CaCu9Cd2 (P4/mbm) by r2SCAN, from the optical spectrum => ω<sub>p</sub>,intra 5.67 eV
monoclinic ZrTa<sub>5</sub>C<sub>5</sub> (C2/m, monoclinic) by r2SCAN, from the optical spectrum => ω<sub>p</sub>,intra 3.92 eV
CsNd3Se4 (P63/mmc) by r2SCAN+rVV10, from the optical spectrum => ω<sub>p</sub>,intra 3.15 eV
cubic SrVO3 (Pm-3m) by r2SCAN, from the optical spectrum => ω<sub>p</sub>,intra 3.26 eV; vs experiment: SrVO3 (Pm-3m): plasma energy 2.42 eV (film, Drude fit to infrared ellipsometry)